Calculated properties

| compound | space group | system | theory | remark | result | experimental value |
|---|---|---|---|---|---|---|
| In3GaPSb3 | R3m | (11-20) facet, d_slab = 8.8 Å | HSE | doubtful: it includes the strain energy of another functional's geometry | surface energy σ 0.42 J m-2 | - |
| ZrPtGe | P63mc | (11-20) facet, d_slab = 6.4 Å | HSE | doubtful: it includes the strain energy of another functional's geometry | surface energy σ 2.15 J m-2 | - |
| Zr3VTe8 | R-3m | - | r²SCAN | doubtful: the cells may be in different spin or electronic states, so their differences needn't come from the stated change | magnetic moment per atom 0.14 Bohr magnetons per atom | - |
| RbScS2 | R-3m | (11-20) surface, 5.7 Å film | WC | - | surface energy σ 0.70 J m-2 | - |
| anatase TiO2 | I41/amd | H substitutional on O (HO), x_H = 5% | GFN1-xTB (tight binding) | - | theoretical width of the largest electronic gap close to E_F 1.543 eV; theoretical E_LUMO − E_HOMO 0.000 eV | undoped TiO2 (anatase, I41/amd): band gap 3.2 eV |
| V11Mo | Immm | neutral vanadium vacancy (Vac_{V}) (site 1 of 5), 24-atom host supercell | r²SCAN | - | electronic density of states near the Fermi level (within about 0.4 eV) 1.412 states/eV per atom | - |
| CaY2Pd | P4/mmm | Sc substitutional on Y (ScY), substituted fraction x = 1/16 | SOGGA | - | substitution energy 0.15 eV | - |
| Cd3HgZnS5 | P1 | Ga substitutional on Cd (GaCd) (site 1 of 3), substituted fraction x = 1/9 | GGA-PBEsol | - | substitution energy 0.54 eV | - |
| TiVWFeCo8 | Cm | - | GGA-PBEsol | - | volume per atom 10.9 A^3/atom | - |
| Ba5Ta3NbO15 | P3m1 | - | MACE-MPA-0 (machine-learned potential) | - | transverse acoustic velocity v_T in polycrystalline form 2.763 km/s; Debye temperature from elastic constants 372.2 K | - |
| Fe4Pd3Ni | C2/m | (010) facet, d_slab = 6.8 Å | r²SCAN | - | magnetic moment per atom 1.78 Bohr magnetons per atom | - |
| H6AsNO4 | I-42d | Sn substitutional on As (SnAs), substituted fraction x = 1/4 | HSE | doubtful: the cell's symmetry or starting geometry may have kept it from a lower structure | largest on-site spin moment 0.215 Bohr magnetons | - |
| chalcopyrite BeCN2 | I-42d | - | r²SCAN | - | volume per atom 6.1 A^3/atom | - |
| TaCo2B4 | Immm | (001) facet, d_slab = 12.4 Å | HSE | doubtful: it includes the strain energy of another functional's geometry | surface energy σ 3.07 J m-2 | - |
| Tl4ZrS4 | C2/m | Ca substituting for Tl (4-fold site), 1 in 12 | r2SCAN+rVV10 | - | a 14.07 Å; unit-cell parameter b 3.823 Å; lattice constant c 10.38 Å; ⟨d_NN⟩ (dopant site, 4-fold coordination) 2.761 Å; relative change in volume per atom -1.545 % | - |
| Sb2Se2Te | R3m | Ge substitutional on Te (GeTe), substituted fraction x = 1/7 | MACE-MPA-0 (machine-learned potential) | doubtful: it includes the strain energy of another functional's geometry | substitution energy 1.26 eV | - |
| ZrInSb2 | Amm2 | (010) facet, d_slab = 5.9 Å | AM05 | doubtful | electronic density of states near the Fermi level (within about 0.2 eV) 0.630 states/eV per atom | - |
| Cs2CaMnF6 | Fm-3m | neutral Cs vacancy, 30-atom cell, from the pure elements | r²SCAN | - | E_form 4.09 eV | - |
| Co2B | I4/mcm | F substitutional on B (FB), substituted fraction x = 1/8 | PBEsol+DMFT | - | maximum long-time d-shell magnetic moment in the paramagnetic phase 0.731 Bohr magnetons; largest equal-time local magnetic moment of any d shell 1.589 Bohr magnetons | - |
| Mg2RhAu | P4/mmm | (110) facet, d_slab = 9.1 Å | GGA-PBEsol | - | surface energy σ 1.33 J m-2 | - |
| Zr3NiCu2Al3 | P-62m | - | r²SCAN | - | enthalpy of formation -0.58 eV atom⁻¹ | - |
| VCr | Imma | (110) facet, d_slab = 5.8 Å | OFR2 | - | work function φ 3.94 eV | - |
| Lu8C3N | R-3m | - | r2SCAN+SOC | doubtful: it includes the strain energy of another functional's geometry | enthalpy of formation -0.74 eV atom⁻¹ | - |
| La2SbTe3 | P4/nmm | (100) facet, d_slab = 8.8 Å | DFT-LDA | - | CBM depth below vacuum 4.65 eV | - |
| Cs2RbFeF6 | Fm-3m | (110) facet, d_slab = 9.7 Å | HSE | - | theoretical band gap 4.90 eV | - |
| B2O3-II | - | (010) facet, d_slab = 6.9 Å | GGA-PBEsol | - | CBM depth below vacuum 1.55 eV | - |
| Ca2RuCuZn6 | C2/m | - | r²SCAN | - | enthalpy of formation -0.14 eV atom⁻¹ | - |
| LuWO4Cl | P-1 | neutral Lu vacancy, 42-atom cell | GGA-PBEsol | - | total spin magnetic moment of the cell 1 Bohr magnetons; largest on-site spin moment 0.385 Bohr magnetons | - |
| Sr7Ca3 | C2/m | - | PET-OMAD-S (machine-learned potential) | - | enthalpy of formation 0.01 eV atom⁻¹ | - |
| NbIr4Al5 | P4/mmm | - | rVV10 | doubtful: it includes the strain energy of another functional's geometry | enthalpy of formation -0.78 eV atom⁻¹ | - |
| ScOsGe | P-62m | (10-10) facet, d_slab = 6.0 Å | HSE | doubtful: it includes the strain energy of another functional's geometry | surface energy σ 2.40 J m-2 | - |
| Ca5Zn3 | Fmmm | Cu substituting for Zn (8-fold site), 1 in 12 | GGA-PBEsol | - | electronic density of states near the Fermi level (within about 0.4 eV) 0.877 states/eV per atom | - |